Compound, Space group, Case, experimental value, Theory, Result
monoclinic magnesium vanadium oxide (Mg₁₅V₂O₁₈), C2, -, -, r²SCAN+U, net magnetic moment 0.00 μB per atom
monoclinic RbKNaTlF₆, P2₁, -, -, r²SCAN, net magnetic moment 0.00 μB per atom
rhombohedral copper sulfide (Cu₄S₃), R3̄m, (0001) face, -, the study of adsorption in HSE06+D4 (starting from r²SCAN's structures), adsorption energy of H by HSE06+D4 -0.33 eV
hexagonal intermetallic ScRu₃Be₂Al₆ (101̄1), P6/mmm, -, -, r²SCAN, work function 3.89 eV
hexagonal rhenium boride (ReB₄), P6₃/mmc, -, -, r²SCAN, shear modulus 241 GPa; Young's modulus 579 GPa
trigonal intermetallic Fe₂Pt₇, P3̄1m, -, -, r²SCAN, calculated band gap 0.00 eV
rhombohedral BaNi₂(AsO₄)₂, R3̄, neutral V_O center, -, r²SCAN, change of the net moment by a vacancy 0.00 μB
monoclinic Cu₂CdGeSe₂S₂ (100), C2, -, -, "band alignment (HSE06, as a correction to r²SCAN+rVV10)", margin for making hydrogen at pH 7 by HSE06 -0.08 eV; margin for making oxygen at pH 7 by HSE06 0.09 eV; limiting margin for splitting neutral water by HSE06 at the most stable face -0.08 eV
trigonal SiBCP, P3m1, -, -, HSE06 with spin-orbit coupling, calculated band gap 1.46 eV
monoclinic PbBe₂(PO₄)₂, P2₁/c, -, -, r²SCAN, bulk modulus 76 GPa
tetragonal intermetallic FeCoNi₂ (111), P4/mmm, -, -, r²SCAN, work function 4.92 eV
CuCrO2, R-3m, -, "smallest direct gap 3.24 eV (powder, 295 K, diffuse reflectance)", r²SCAN, calculated least direct gap 2.19 eV
rhombohedral calcium mercury oxide (CaHgO₂), R3̄m, -, -, "the study of doping limits (r²SCAN, against HSE06's band edges)", p-type doping limit above the valence-band top -0.21 eV; n-type doping limit below the conduction-band bottom 0.07 eV
monoclinic Ir₅PtIn₃GeS₄, P2, -, -, HSE06, net magnetic moment 0.00 μB per atom
trigonal strontium protactinium oxide (SrPa₂O₆), P3̄1m, -, -, HSE06, calculated least direct gap 5.42 eV; calculated band gap with spin-orbit coupling 4.86 eV
tetragonal GaAsO₄, P4̄2₁m, -, "GaAsO4 (P3121): volume 13.61 Å³/atom (173 K, diffraction)", r²SCAN+rVV10, volume 9.4 Å³ per atom